| crystal | space group | system | theory | remark | result | lab value |
|---|---|---|---|---|---|---|
| tetragonal ScTiMn₂ | P4/mmm | - | DFT-PBEsol | - | net magnetization 0.64 μB per atom | - |
| rhombohedral Ta₂Cr₃Cu | R3̄m | - | r²SCAN-L | - | density of states N(E) averaged over approximately E_F ± 0.2 eV 0.978 states/eV per atom | - |
| orthorhombic ordered Hf₁.₅Ti₀.₅Pt₃ | Amm2 | - | mBEEF | - | density of states N(E) averaged over approximately E_F ± 0.2 eV 0.479 states/eV per atom | - |
| monoclinic stannous sulfide | P2₁/m | (010) in-plane biaxial strain of +1.5% | hybrid DFT (HSE06) | - | calculated minimum direct band gap 1.444 eV; E(ε) − E(0) 1.193 meV per atom; average in-plane stress (σ_xx + σ_yy)/2 (tensile > 0) 0.520 GPa | unstrained SnS (orthorhombic puckered-layer (Pmcn), Pnma): smallest direct gap 1.28 eV (300 K, polarized reflection/transmission) |
| cubic TiCo | Pm3̄m | - | BEEF-vdW | - | density of states N(E) averaged over approximately E_F ± 0.2 eV 0.939 states/eV per atom; Fermi velocity averaged over the Fermi surface 3.369 10⁵ m/s; degree of spin polarisation around E_F 47.19 %; highest spin moment of any atom 0.984 μ_B | - |
| tetragonal pentaniobium trisilicide | I4/mcm | under an applied pressure of 12 GPa | r²SCAN+D3(BJ)-ATM | - | volume 15.2 A^3/atom | Nb5Si3 (I4/mcm) at ambient pressure: volume 15.91 Å³/atom (diffraction) |
| TiIrCu4 | F-43m | - | DFT-PBEsol | without LO-TO splitting | highest phonon wavenumber at q = 0 (without LO–TO splitting) 406 cm⁻¹ | - |
| hexagonal LaGa₂ | P6/mmm | uniaxial [11̄00] strain of -2% | hybrid DFT (HSE06) | - | lowest q = 0 optical phonon frequency ν_opt (minus sign if imaginary) 63.70 cm⁻¹ | - |
| Cr2Al9 | P21/c | - | DFT (r2SCAN) | - | net magnetization 0.23 μB per atom | - |
| tetragonal Ba₂MnMoO₆ | I4/m | lattice fixed to that of Sr₂MnMoO₆ | DFT-PBEsol | doubtful | average distance from each atom to its closest neighbor 2.084 Å; average of the 12 shortest interatomic distances from the Ba site 2.737 Å | - |
| monoclinic La₃Al₄Ge₂ | C2/m | - | DFT (LDA) | - | volume 22.9 A^3/atom | - |
| tetragonal MnGa₂ | P4/mmm | - | optB88-vdW | - | net magnetization 0.48 μB per atom | - |